When rhombohedral TiBeO$_3$ (#167) is calculated with r2SCAN+rVV10, the density is 3.88 g/cm³, the energy above competing phases is 138 meV/atom and the cohesive energy is 6.57 eV/atom. When hexagonal MoNaO$_2$ (#194) (temperature: 300) is calculated with Boltzmann equation in r2SCAN+U (remark: without scattering by spins), the mean lattice thermal conductivity at 300 K by the Boltzmann equation in r2SCAN+U is 14.78 W/(m K), the lattice thermal conductivity in r2SCAN+U at 300 K in the worst direction is 3.78 W/(m K) and the ratio of the lattice thermal conductivity in r2SCAN+U at 300 K in the best direction to that in the worst is 5.4. We ran HSE06 on triclinic Hf$_5$Ca$_2$O$_{12}$ (#1) and found that its calculated least direct gap is 6.36 eV, its calculated band gap with spin-orbit coupling is 6.25 eV, its density is 8.19 g/cm³ and its energy above competing phases is 18 meV/atom. When tetragonal Pd$_2$TiSrSb$_2$ (#122) is calculated with r²SCAN, the magnetic moment is 0.00 μB/atom. We ran r²SCAN on beta-GaLiO$_2$ and found that its volume is 10.7 Å³/atom. In the lab, it shows a volume of 10.75 Å³/atom (diffraction). When the (01-12) surface of trigonal ZrY$_2$N$_3$ (#164) is calculated with r²SCAN, the surface energy is 1.27 J/m2. We ran r²SCAN on orthorhombic BiSnPtIr$_2$Hf$_2$ScTe (#44) and found that its volume is 21.5 Å³/atom. We ran Boltzmann equation in r2SCAN+U on monoclinic Cu$_{14}$BaO$_8$ (#15) and found that its share of the lattice thermal conductivity that is tunnelling between modes at 300 K by the Boltzmann equation in r2SCAN+U is 47.40 %, its ratio of the best direction's lattice thermal conductivity to the worst's at 300 K by the Boltzmann equation in r2SCAN+U is 1.44, its lattice thermal conductivity in its worst direction at 300 K by the Boltzmann equation in r2SCAN+U is 0.63 W/(m K), its mean width of the phonons, as a share of their frequency, at 300 K by the Boltzmann equation in r2SCAN+U is 4.60 % and its mean lattice thermal conductivity in r2SCAN+U at 300 K is 0.77 W/(m K). We ran r²SCAN on monoclinic Sn$_2$Ga$_3$InBe$_2$As$_8$ (#3) and found that its formation energy is -0.33 eV/atom. When wurtzite InN (P63mc) (temperature: 300, grain: 20) is calculated with r2SCAN+rVV10 (remark: without scattering by electrons), the lattice thermal conductivity in its best direction at 300 K by the Boltzmann equation in r2SCAN is 126.66 W/(m K), the mean lattice thermal conductivity with one isotope of each element at 300 K by the Boltzmann equation in r2SCAN is 119.23 W/(m K), the lattice thermal conductivity along a at 300 K by the Boltzmann equation in r2SCAN is 113.45 W/(m K), the lattice thermal conductivity along b at 300 K by the Boltzmann equation in r2SCAN is 113.45 W/(m K) and the lattice thermal conductivity along c at 300 K by the Boltzmann equation in r2SCAN is 126.66 W/(m K). Experiment gives it a thermal conductivity of 120 W/(m K) (295 K) and a thermal conductivity of 1.2 W/(cm K). We ran r²SCAN on tetragonal Os1 Pr1 Re1 Si2 (#119) and found that its density is 10.68 g/cm³, its energy above competing phases is 95 meV/atom and its states at Fermi level is 0.79 per eV per atom. When the (10-10) surface of hexagonal Mo$_3$HfAlO$_8$ (#186) is calculated with r2SCAN+U, the ionization potential is 5.32 eV. We ran r²SCAN on W3IrC2 (P-6m2) and found that its shear modulus is 234 GPa and its Young's modulus is 581 GPa. We ran HSE06 on rhombohedral Sn$_{43}$Cs$_6$H$_6$ (#155) and found that its calculated least direct gap is 0.61 eV. When the (11-1) surface of monoclinic Al$_6$ZnSi$_2$ (#12) is calculated with r2SCAN+rVV10, the surface energy is 0.98 J/m2. When monoclinic BiGa$_3$InNa$_3$KSb$_{15}$ (#6) is calculated with phonons at Γ and the response to a field (r2SCAN+rVV10), the static permittivity, as AMSET was given it is 18.0 and the polar phonon's effective energy is 13 meV.